DFT results

PBE run on S (P3221) (remark: doubtful) finished: volume = 34.0 Å³/atom; vs expt.: S (Fddd): volume 25.32 Å³/atom (diffraction)
PBEsol run on Ca3Sn2Te7 (I4/mmm), at 2 GPa finished: volume = 31.6 Å³/atom
PET-OMat-S (machine-learned potential) run on SrFePt (Imma), +2.4% uniaxial strain along [100] finished: volume = 19.7 Å³/atom
MACE-MPA-0 (machine-learned potential) run on Ru2Ga (Cmmm) finished: volume = 14.5 Å³/atom